DFT (PBEsol) predicts that AgCuBi [F4̄3m] has a volume of 20.4 Å^3/atom.
MACE-MPA-0 (machine-learned potential) predicts that W₂RhAl [I4/mmm] has a volume of 14.8 Å^3/atom.
hybrid DFT (HSE06) gives BaCaH₂O₂At₂ [Cm] a volume of 25.9 Å^3/atom.
DFT (PBEsol) predicts that vacancy-ordered double perovskite Cs2HfBr6 [Fm-3m] has a volume of 34.9 Å^3/atom.
DFT (LDA) gives Cd₂Si₂P₃As [C2] a volume of 21.2 Å^3/atom.
r2SCAN+D3(BJ) gives LuScTe₂BrCl [Pmm2] a volume of 31.0 Å^3/atom.
DFT (r2SCAN) gives AlIn₃NP₂As [Pm] a volume of 21.7 Å^3/atom.
DFT (PBEsol) gives cubic cuprous nitride a volume of 13.3 Å^3/atom. In the lab, it shows a volume of 13.87 Å³/atom (diffraction).
GFN1-xTB (tight binding) predicts that InAlP₂ [P4̄m2] (+2% biaxial strain in the (001) plane) has a volume of 24.1 Å^3/atom.
GFN1-xTB (tight binding) predicts that GeSi₇C₂ [R3m] (-1% biaxial strain in the (0001) plane) has a volume of 17.7 Å^3/atom.
DFT (r2SCAN) predicts that Y₄TeSe₃F₄ [Cm] has a volume of 22.0 Å^3/atom.
bond-order (force field) gives wurtzite cadmium(II) telluride (+1% uniaxial strain along [0001]) a volume of 34.2 Å^3/atom. As measured, unstrained CdTe (F-43m) has a volume of 34.01 Å³/atom (diffraction).
HSEsol gives CuAu₂Zn [I4̄m2] a volume of 14.9 Å^3/atom.
r2SCAN+D3(BJ) gives InSb₃STe₅ [Cm] a volume of 31.2 Å^3/atom.
DFT (PBEsol) gives Mo₄Si₃Ge [C2/m] (remark: doubtful: it relaxed to a cell whose proportions differ from the given one's by over 8%) a volume of 14.6 Å^3/atom.
MACE-MPA-0 (machine-learned potential) gives BaPtBiO₆ [P312] a volume of 17.3 Å^3/atom.
DFT (r2SCAN) predicts that Ru₃Al₂Si [Cmmm] has a volume of 12.9 Å^3/atom.
DFT (r2SCAN) predicts that Li2SnI4 [C2/m] has a volume of 37.5 Å^3/atom.
PET-MAD-S 1.6 (machine-learned potential) gives ZrCuAl₂ [P4/mmm] a volume of 16.0 Å^3/atom.
hybrid DFT (HSE06) gives Co₄Ni₄AsP₃ [I4mm] (at 5 GPa) a volume of 10.8 Å^3/atom.
BEEF-vdW predicts that In3Ga [Pm-3m] has a volume of 26.5 Å^3/atom.
PET-MAD-S 1.6 (machine-learned potential) predicts that Na3LuBrCl5 [P1] has a volume of 26.6 Å^3/atom.
PET-OMAD-S (machine-learned potential) gives Cu₂InGaSe₄ [I4̄] a volume of 22.8 Å^3/atom.
r2SCAN+D3(BJ)-ATM gives Na₃TaSe₂S₂ [Fmm2] a volume of 29.4 Å^3/atom.
PET-OMat-S (machine-learned potential) gives TaTiNb4Si4 [P4/m] a volume of 15.9 Å^3/atom.
DFT (r2SCAN) predicts that Fe₃CoMn₂ [P4/mmm] (at 5 GPa) (remark: doubtful) has a volume of 11.3 Å^3/atom.
PET-OMat-S (machine-learned potential) gives CSi₃ [C2/m] a volume of 15.1 Å^3/atom.
rVV10 gives MoSnS₂Se₂ [Pm] a volume of 23.7 Å^3/atom.
DFT (r2SCAN) predicts that NaHfZrN₃ [C2/m] has a volume of 12.8 Å^3/atom.
DFT (r2SCAN) predicts that AuAsTe₄ [C2/m] (at 4.5 GPa) has a volume of 25.4 Å^3/atom.
SevenNet-0 (machine-learned potential) predicts that TaAlC₂ [P4/mmm] has a volume of 10.7 Å^3/atom.
DFT (r2SCAN) predicts that VMo2 [I4/mmm] has a volume of 14.8 Å^3/atom.